In the lab, Rb4Ge(P2S6)2 (C2/c) shows a volume of 27.35 Å³/atom (293 K, diffraction). r2SCAN+rVV10 predicts that Rb$_{4}$Ge(P$_{2}$S$_{6}$)$_{2}$ in C2/c has an atomic volume of 26.8 Å3/atom.

Measurements on NaNiO2 (C2/m) find a volume of 9.98 Å³/atom (diffraction). vdW-DF3-opt2 predicts that monoclinic NaNiO$_{2}$ has an atomic volume of 9.9 Å3/atom.